Simulation summary

B3PW91 gives MgZn$_{3}$S$_{4}$ (Amm2, #38) a computed electronic band gap of 3.9 eV. In experiments on Zn0.75Mg0.25S (alloy, P63mc), the band gap is 3.95 eV (film, 300 K, optical transmission). PET-OMat-S+D3(BJ) (machine-learned potential) gives IBr$_{3}$Cl$_{4}$ (Pm, #6) an atomic volume of 33 Å3/atom. evGW@r2SCAN gives SrScAgS$_{3}$ (Cmcm, #63) a computed lowest direct band-gap energy E$_{dir}$ of 3.455 eV. DFT (PBEsol) gives Be$_{2}$CdZn$_{2}$S$_{5}$ (R3m, #160) (at 4 GPa) a static relative permittivity of 9.